Simulation summary

[PBE0] orthorhombic BaO₃Sr₃ [Imm2, #44], +1% biaxial strain in the (001) plane: theoretical smallest direct gap = 1.185 eV
[r2SCAN meta-GGA] tetragonal Cd₅Hg₂S₇ [I4̄m2, #119], on the lattice of Hg2Zn5S7: theoretical smallest direct gap = 1.129 eV
[DD-r²SCANH] triclinic C₉H₇N₅ [P1̄, #2], at 4.5 GPa: theoretical smallest direct gap = 5.703 eV
[HSE06 hybrid DFT] monoclinic Br₄PbTl₂ [C2/m, #12], -3.6% uniaxial strain along [100] (remark: doubtful: the cell may not be fully relaxed): theoretical smallest direct gap = 2.902 eV, uniaxial stress, positive in tension = -0.247 GPa
[HSE06 hybrid DFT] hexagonal As₃LaMg₂Zn [P6₃/mmc, #194], on the lattice of Mg2LaZnP3: theoretical smallest direct gap = 1.860 eV, hole mass (harmonic mean over directions) = 0.245 m_e
[HSE06 hybrid DFT] monoclinic ordered GaSe₀.₅S₀.₅ [P2/m, #10]: theoretical smallest direct gap = 2.569 eV, hole mass (harmonic mean over directions) = 0.577 m_e
[HSE06+D3(BJ)] orthorhombic C₅H₁₀CdN₄O₄S₂ [P2₁2₁2₁, #19], at 2 GPa: theoretical smallest direct gap = 5.335 eV
[r²SCAN+rVV10] HfTi4S10 [P-3m1]: theoretical smallest direct gap = 0.639 eV
[DSH] Sc5Ga3N8 [Cmmm]: theoretical smallest direct gap = 1.998 eV
[HSE06 hybrid DFT] trigonal F₆NiTl₂ [P3̄m1, #164]: theoretical smallest direct gap = 2.010 eV
[HSE06 hybrid DFT] tetragonal GeHfO₇Sr₃ [I4mm, #107]: theoretical smallest direct gap = 4.838 eV
[AM05] orthorhombic Ba₂BiO₆Ta [Pmm2, #25]: theoretical smallest direct gap = 2.347 eV; vs expt.: Ba2BiO6Ta (R-3): band gap = 3.2 eV (film, 40 nm, optical absorption)
[HSE06 hybrid DFT] orthorhombic CaGa₂Se₂Te₂ [Cccm, #66], +3.6% biaxial strain in the (001) plane, other dimensions held: theoretical smallest direct gap = 1.874 eV, hole mass (harmonic mean over directions) = 0.567 m_e, energy relative to the unstrained cell = 18.75 meV/atom, mean in-plane stress, positive in tension = 2.663 GPa
[r²SCAN+D3(BJ)] monoclinic BiSbSeTe₂ [C2, #5], at 1 GPa: theoretical smallest direct gap = 0.660 eV
[sX-LDA] stibnite antimony sulfide [Pnma, #62], -1.5% uniaxial strain along [001]: theoretical smallest direct gap = 1.546 eV; vs expt.: unstrained Sb2S3 (Pnma): smallest direct gap = 1.72 eV (single crystal, optical absorption)
[HSE06 hybrid DFT] tetragonal silicon dioxide (SiO₂) [I4₁/amd, #141]: theoretical smallest direct gap = 9.252 eV, energy relative to the Pa-3 structure = -345.6 meV/atom; vs expt.: SiO2 (P42/mnm): optical gap = 8.75 eV (single crystal, 290 K, optical absorption threshold)
[HSE06 hybrid DFT] monoclinic GeO₅PbTi [C2/c, #15]: theoretical smallest direct gap = 3.114 eV, median energy of the optical transitions = 7.654 eV
[evGW0@r²SCAN] monoclinic C₂H₄Sb₄ [Cc, #9], at 1.5 GPa: theoretical smallest direct gap = 1.194 eV
[r²SCANh] Li2CeN2 [P-3m1]: theoretical smallest direct gap = 2.524 eV
[RS-DDH] monoclinic Ag₂Br₄KRb₅ [C2/m, #12], -0.75% uniaxial strain along [100]: theoretical smallest direct gap = 3.304 eV
[DSH] triclinic C₁₉H₁₅NO₆S₄ [P1̄, #2], at 0.5 GPa: theoretical smallest direct gap = 2.609 eV
[HISS] C6H6N4O2 [P-1], +1% biaxial strain in the (100) plane: theoretical smallest direct gap = 4.704 eV
[DFT (PBEsol)] Rh2O3(II)-type gallium(III) oxide: theoretical smallest direct gap = 2.569 eV; vs expt.: Ga2O3 (β, monoclinic, C2/m): smallest direct gap = 4.76 eV
[HSE06 hybrid DFT] orthorhombic As₃Ga₄InP₂ [Imm2, #44], -3% uniaxial strain along [010]: theoretical smallest direct gap = 1.525 eV, energy relative to the unstrained cell = 8.656 meV/atom, uniaxial stress, positive in tension = -3.911 GPa
[GW (G0W0@r²SCAN)] rhombohedral AlBiCd₂O₆ [R3, #146]: theoretical smallest direct gap = 1.981 eV
[HSE06 hybrid DFT] tetragonal AgBr₆Cs₂Cu [I4/mmm, #139], +3% biaxial strain in the (001) plane (remark: doubtful): theoretical smallest direct gap = 0.592 eV
[GW (G0W0@HSE06)] tetragonal CdPb₄S₅ [I4/mmm, #139], +2% uniaxial strain along [100], other dimensions held: theoretical smallest direct gap = 1.456 eV
[DFT (PBEsol)] cubic rubidium calcium hydride (RbCaH₃) [Pm3̄m, #221]: theoretical smallest direct gap = 3.039 eV
[RS-DDH] C6H2B2Cl2S4 [P-1]: theoretical smallest direct gap = 5.224 eV
[HSE06+D3(BJ)] C22H14N2O2S [C2/c]: theoretical smallest direct gap = 2.475 eV
[r2SCAN meta-GGA] cubic In₄S₄Sn [Pa3̄, #205]: theoretical smallest direct gap = 1.714 eV
[HSE06+D3] triclinic C₇H₅Br₂NO₂ [P1̄, #2], at 4.5 GPa: theoretical smallest direct gap = 3.667 eV